First-principles data

compound  symmetry  case  theory  remark  result  measured
Mg4NiRh  P2/m  -  OFR2  -  average volume per atom 16.4 Å3/atom  -
SrZnAs  C2/m  -  r²SCAN  -  average volume per atom 25.3 Å3/atom  -
ScGaN2  R-3m  on the lattice of ScInN2  GGA-PBEsol  -  ⟨dNN⟩ 2.272 Å; average distance from the Ga site to its 6 nearest neighbors 2.260 Å  -
3R graphite (C)  -  (0001) in-plane biaxial strain of -2.4%  LDA  -  average volume per atom 8.2 Å3/atom  unstrained C (R-3m): volume 8.74 Å³/atom (diffraction)
SrBO3  P1  -  r²SCAN  -  average volume per atom 13.7 Å3/atom  -
A15 Fe  Pm-3n  +1.2% biaxial strain in the (001) plane  PBEsol+SOC  doubtful: the result may owe much to the strain of another method's geometry  highest spin moment of any atom 2.403 μB  unstrained Fe (fcc, Fm-3m): ordered moment 0.7 μB (for Fe, metastable fcc phase)
LaMgZn2  Amm2  -  HSE  -  transverse sound velocity vt of the polycrystalline aggregate 1.883 km/s; Debye temperature from elastic wave velocities 217.5 K  -
Cs2TlVSe4  I-42m  -0.75% axial strain in the [110] direction  GGA-PBEsol  -  elastic strain energy 0.007 meV per atom; applied uniaxial stress (σ > 0 for tension) -0.009 GPa  -
In4NSb3  Amm2  -  GGA-PBEsol  without LO-TO splitting  maximum zone-center phonon frequency (no LO-TO splitting) 438 cm-1  -
BaPtAl6  P4/mmm  -  r²SCAN  -  electron-phonon resistivity at 300 K 14.1 micro-ohm cm  -
Ta3Tl  P4/mmm  at 1.5 GPa  vdW-DF3-opt1  -  calculated band-gap energy 0.00 eV  -
Pt4SeS3  I-42m  -  r²SCAN  doubtful: the cell and its end members may not have kept one structure  E_mix (ref. PtS and PtSe, both P42/mmc) 16.13 meV per atom  -
SnSi6C  P3m1  -  GGA-PBEsol  -  K0 91 GPa  -
Ga4Te3Se  P3m1  -  rVV10  -  average volume per atom 30.2 Å3/atom  -
CuAgCdGeS2Te2  C2  keeping the CuAgCdSiS2Te2 lattice  evGW0@r2SCAN  -  calculated band-gap energy 0.61 eV  -
Sr2CaBN3  P4/mmm  -  r²SCAN  -  electron band mass 0.33 m0  -
monoclinic InTaO4  -  -  HSE  -  calculated band-gap energy 5.30 eV  -
RhCu3Al4  P4/mmm  -  HSE  -  E_form -0.48 eV/atom  -
VTaNb  P3m1  -  GGA-PBEsol  without LO-TO splitting  maximum zone-center phonon frequency (no LO-TO splitting) 185 cm-1  -
MgZrIrAl  F-43m  keeping the MgZrIrIn lattice  HSE  -  calculated band-gap energy 1.20 eV  -
WSi5C6  C222  -  GFN1-xTB (tight binding)  without LO-TO splitting  maximum zone-center phonon frequency (no LO-TO splitting) 708 cm-1  -
Li2Tl2SSe3  C2  -  HSEsol  -  average volume per atom 25.4 Å3/atom  -
Hf2ZrGeO8  I-42m  -  GGA-PBEsol  -  average volume per atom 10.7 Å3/atom  -
InTe  Immm  -  GGA-PBEsol  -  K0 50 GPa  InTe (I4/mcm): bulk modulus 28.7 GPa (high-pressure diffraction)